First-principles data

Calculations on ordered Si₂.₅Ge₀.₅Sb₄ in Pm, no. 6 with SCAN (remark: doubtful) yield a near-Fermi-level density of states (DOS, window half-width ≈ 0.4 eV) of 0.282 states/eV per atom.
Calculations on CoNi₃Ge₈ in P4/mmm, no. 123 with r2SCAN yield a near-Fermi-level density of states (DOS, window half-width ≈ 0.4 eV) of 0.328 states/eV per atom.
Calculations on Au₄In₇Sb in Amm2, no. 38 (under an applied pressure of 1 GPa) with LAK yield a near-Fermi-level density of states (DOS, window half-width ≈ 0.4 eV) of 0.324 states/eV per atom.
Calculations on Pt₂Pd₂GeSi in Cm, no. 8 (-2.4% strain applied along the [010] axis) with PBEsol yield a near-Fermi-level density of states (DOS, window half-width ≈ 0.4 eV) of 0.303 states/eV per atom, a strain energy per atom of 2.922 meV/atom and a uniaxial stress (tension positive) of -2.525 GPa.
With r2SCAN+rVV10, we obtain for Si7C6Ge in R3m (at 4 GPa) a near-Fermi-level density of states (DOS, window half-width ≈ 0.4 eV) of 0.115 states/eV per atom.
Calculations on HfZr2VO8 in I-42m with PBEsol (remark: doubtful) yield a near-Fermi-level density of states (DOS, window half-width ≈ 0.4 eV) of 0.210 states/eV per atom and a spin polarisation of the electronic states near the Fermi level of 97.24 %.
With r2SCAN, we obtain for Zr₃Mo₂WN₆ in P3m1, no. 156 a near-Fermi-level density of states (DOS, window half-width ≈ 0.4 eV) of 0.369 states/eV per atom.
As measured, unstrained YMn6Sn6 (P6/mmm) has an ordered moment of 2.15 μB (for Mn, roughly, at 2 K, by neutron diffraction). With WC, we obtain for YMn6Sn6 in P6/mmm (+2.4% uniaxial strain along [0001], other dimensions held) a near-Fermi-level density of states (DOS, window half-width ≈ 0.4 eV) of 0.618 states/eV per atom, a spin polarisation of the electronic states near the Fermi level of -17.77 % and a largest local magnetic moment (spin contribution) of 2.443 μ_B.